formula	symmetry	system	functional	calculated smallest direct gap [eV]	experimental value
Al2O3	R-3	-	HSE06@PBE	7.489	Al2O3 (hR10, R-3c): band gap 8.7 eV (ceramic, >99% purity)
Mg3Zn2O5	Immm	-	r2SCAN meta-GGA	3.773	-
K3P(0001)	P63/mmc	5.1 Å thin film	DFT (PBE)	0.363	-
GaCu2ScO4(11-20)	P-3m1	4.6 Å thin film	HSE06 hybrid DFT	2.236	-
B2 CsCl(110)	-	14.4 Å thin film	HSE06@PBE	5.661	bulk CsCl (Pm-3m): band gap 8.4 eV (approximate, exciton absorption not clearly separated, optical absorption)
2H-WSSe	-	sheet, layer count 1	HSE06@PBE	2.226	WSSe (alloy, P63/mmc): optical gap 1.77 eV (1 layer, micro-photoluminescence peak)
wurtzite InSb(10-10)	P63mc	11.9 Å thin film	DFT (PBEsol)	0.560	bulk InSb (F-43m): band gap 0.17 eV (298 K, direct)
AlGaPSb(11-20)	P3m1	4.1 Å thin film	PBE+D3(BJ)	1.696	-